When Fe substituting for Ru in trigonal RuAgF6 (P-31c, #163) (1 in 6) is calculated with HISS (remark: doubtful), the calculated widest gap near the Fermi level is 0.965 eV.
Experimentally, undoped YInO3 (P63cm) has a band gap of 3.8 eV (powder, diffuse reflectance edge). When Si substituting for O (site 3 of 4) in h-YInO3 (1 in 18) is calculated with DFT-HSE06, the calculated widest gap near the Fermi level is 1.851 eV and the calculated gap between filled and empty levels is 0.000 eV.
We ran DFT-HSE06 on Cl substituting for O (site 1 of 2) in Mg2FeTaO6 (R3) (2.38% Cl) (remark: not the ground state) and found that its calculated widest gap near the Fermi level is 1.473 eV, its net spin moment of the cell is 34 μB and its largest spin moment on one atom is 4.137 μB.
We ran LAK on a neutral H vacancy in K2NaRhH6 (P-3m1) (30-atom cell) and found that its calculated widest gap near the Fermi level is 1.228 eV and its calculated gap between filled and empty levels is 1.118 eV.
When monoclinic HgIn2Se2Te2 (C2, #5) is calculated with DFT-HSE06, the calculated widest gap near the Fermi level is 1.267 eV and the calculated gap between filled and empty levels is 1.267 eV.
We ran DFT-HSE06 on a neutral Te vacancy (site 5 of 5) in triclinic Cd3Zn3STe5 (P1, #1) (24-atom cell) and found that its calculated widest gap near the Fermi level is 1.608 eV and its calculated gap between filled and empty levels is 1.608 eV.
We ran DD-r2SCANH on Si3C (R3) and found that its calculated widest gap near the Fermi level is 1.198 eV and its calculated gap between filled and empty levels is 1.198 eV.
We ran DFT-HSE06 on rhombohedral Ti2PtNiSi2 (R3m, #160) and found that its calculated widest gap near the Fermi level is 1.282 eV and its calculated gap between filled and empty levels is 1.282 eV.